Within DFT-r2SCAN, ScH<sub>6</sub>P<sub>3</sub>O<sub>6</sub> in R-3, #148 is found to have a density of 2.16 g/cm3, a decomposition energy (negative if stable) of 35 meV per atom and an E<sub>coh</sub> of 4.40 eV per atom.
Experiment gives UO3 (Pm-3m) a band gap of 2.17 eV (experimental value quoted from Idriss). UO<sub>3</sub> in Pm-3m, #221 was studied in DFT-HSE06, where its computed VBM–CBM gap equals 3.24 eV.
Within r2SCAN+rVV10, TeSe<sub>2</sub> in P-3m1, #164 is found to have a mean atomic volume of 27.4 Å³/atom.
Pd<sub>5</sub>Hf in Cmmm, #65 was studied in DFT-r2SCAN, where its density equals 12.64 g/cm3, its decomposition energy (negative if stable) equals -16 meV per atom, its E<sub>coh</sub> equals 5.12 eV per atom and its total density of states (TDOS) at E<sub>F</sub> equals 0.29 per eV per atom.
Within DFT-r2SCAN, SnPbI<sub>4</sub> in C2/m, #12 is found to have an average electron effective mass of 0.38 m₀.
KCl2F in R3m was studied in r2SCAN+rVV10, where its E<sub>form</sub> equals -1.54 eV per atom.
CsCl-type LuHg in Pm-3m was studied in DFT-r2SCAN, where its electrical resistivity due to phonon scattering at 300 K in the direction of highest conductivity, calculated with r²SCAN equals 20.25 μΩ·cm.
Within r2SCAN+rVV10, PtGeS in Pca2<sub>1</sub>, #29 is found to have a conduction-band density of states effective mass of 0.68 m₀, a lightest principal electron mass of 0.22 m₀, an electron effective mass in the heaviest direction of 0.38 m₀, an interband spacing to the next-higher band at the electron band edge of 0.66 eV, a hole DOS mass of 1.21 m₀ and an effective hole mass m<sub>h</sub>* along the direction of smallest mass of 0.31 m₀.
Within DFT-r2SCAN, WReSb in F-43m is found to have a magnetic moment per atom of 0.00 μ_B/atom.
HgTaS2 in Pmc21 (wavelength: 1425, thickness: 10) was studied in r2SCAN, for the best-conducting or the mean polarisation, where its E<sub>pl</sub> of the lowest plasmon mode (best-conducting or average polarization) equals 2.08 eV.
ZnGeTeO<sub>6</sub> in P312, #149 was studied in DFT-PBE, where its average electron effective mass equals 0.25 m₀.
Within r2SCAN+rVV10, Ga<sub>2</sub>Ba<sub>5</sub>Se<sub>8</sub> in Cmce, #64 is found to have a density of 5.40 g/cm3, a decomposition energy (negative if stable) of -7 meV per atom and an E<sub>coh</sub> of 4.47 eV per atom.
Within a calculation of effective masses (r2SCAN on HSE06's structure, without spin-orbit coupling), Al<sub>2</sub>Pb<sub>4</sub>O<sub>7</sub> in P-3m1, #164 is found to have a ⟨m<sub>h</sub>*⟩ of 1.16 m₀, a conduction-band density of states effective mass of 0.77 m₀, a lightest principal electron mass of 0.47 m₀, an electron effective mass in the heaviest direction of 0.53 m₀, an interband spacing to the next-higher band at the electron band edge of 1.75 eV and a hole DOS mass of 2.28 m₀.
Within r2SCAN+rVV10, InYK<sub>2</sub>Cl<sub>6</sub> in Fm-3m, #225 is found to have a computed VBM–CBM gap of 3.00 eV.
Within r2SCAN+rVV10, PbSrI in P4/nmm, #129 is found to have a density of 6.62 g/cm3, a decomposition energy (negative if stable) of 61 meV per atom, an E<sub>coh</sub> of 3.35 eV per atom and a total density of states (TDOS) at E<sub>F</sub> of 0.36 per eV per atom.
In experiments on InP (F-43m), the volume is 25.27 Å³/atom (diffraction). Within DFT-r2SCAN, rocksalt InP is found to have a mean atomic volume of 20.7 Å³/atom.
Within r2SCAN+rVV10, SnHgPbTe<sub>3</sub> in R3m, #160 is found to have an E<sub>form</sub> of -0.28 eV per atom.
KTaMoO6 in Cmm2 was studied in r2SCAN with independent particles and G0W0's gap, where absorption reaches 1 per μm (remark: 0.74 eV above the gap), where its absorption onset (α = 1 μm⁻¹) equals 4.12 eV.
Within r2SCAN+rVV10, La3Ir2C2Sb in Pmmm is found to have a max. eigenvalue of the ω<sub>p</sub> tensor of 7.00 eV and a plasma frequency spread Δω<sub>p</sub> (max − min) of 5.11 eV.
Within r2SCAN+rVV10, from the Fermi surface, InMoSi<sub>2</sub> in P4/mmm, #123 is found to have a ⟨ω<sub>p</sub>⟩ of 3.21 eV.
Ti<sub>2</sub>NH in P-42<sub>1</sub>m, #113 was studied in DFT-r2SCAN, where its mean atomic volume equals 9.4 Å³/atom.
Within DFT-r2SCAN, In<sub>4</sub>PtSr in Cmcm, #63 is found to have an ω<sub>max</sub>(Γ) without LO-TO splitting of 176 cm-1, a lowest optical phonon frequency of 41 cm-1 and a vibrational frequency of strontium moving in phase with its own copies of 111 cm-1.
Within rev-vdW-DF2, BiAcTe in P4/nmm, #129 is found to have a mean atomic volume of 35.0 Å³/atom.
Within r2SCAN+rVV10, TlSbP<sub>2</sub>Se<sub>6</sub> in P2<sub>1</sub>, #4 is found to have an indirect-exciton binding energy E<sub>b</sub> with phonon screening included of 0.0419 eV, a ground-state exciton binding energy including lattice screening of 0.0419 eV, a lowest-exciton radius r<sub>exc</sub> including lattice polarization of 11.0 Å, a ħω_ph at 90% of cumulative ionic screening of 27 meV, a fraction of the lowest exciton's binding energy lost to lattice screening of 50 % and an E<sub>b</sub>(direct exciton)/ħω(highest polar phonons) of 1.87.
SrCsI<sub>3</sub> in R-3c, #167 was studied in r2SCAN+rVV10, where its magnetic moment per atom equals 0.00 μ_B/atom.
alpha-Ga<sub>4</sub>GeO<sub>8</sub> in C2/m, #12 was studied in r2SCAN, of the electrons alone, at long wavelengths, where its n equals 1.903 and its birefringence δ equals 0.073.
Hg<sub>4</sub>Mg<sub>5</sub>Sb in P4/mmm, #123 (wavelength: 633, thickness: 10) was studied in DFT-PBEsol, where its minimum ħω_p over polarizations equals 6.23 eV, its power reflection coefficient at 633 nm equals 88 %, its plasmonic figure of merit −ε′/ε″ at 633 nm equals 2.25, its lightness in CIE L*a*b* colour space equals 93, its a* equals 2 and its CIELAB b* equals 13.
Within r2SCAN+rVV10, BeN<sub>6</sub> in P-4m2, #115 is found to have a magnetic moment per atom of 0.00 μ_B/atom.
Within DFT-HSE06, SrAcO2I in Cmcm is found to have a magnetic moment per atom of 0.00 μ_B/atom.
Within r2SCAN+rVV10, Ni<sub>2</sub>NaK<sub>3</sub>Se<sub>4</sub> in Pmm2, #25 is found to have a magnetic moment per atom of 0.00 μ_B/atom.
CuAsTe in Pnma, #62 was studied in DFT-r2SCAN, where its density equals 5.96 g/cm3, its decomposition energy (negative if stable) equals -13 meV per atom, its E<sub>coh</sub> equals 3.08 eV per atom and its total density of states (TDOS) at E<sub>F</sub> equals 0.18 per eV per atom.
Within DFT-r2SCAN, PaLuO<sub>4</sub> in I4<sub>1</sub>/amd, #141 is found to have a density of 10.37 g/cm3, a decomposition energy (negative if stable) of -126 meV per atom and an E<sub>coh</sub> of 7.66 eV per atom.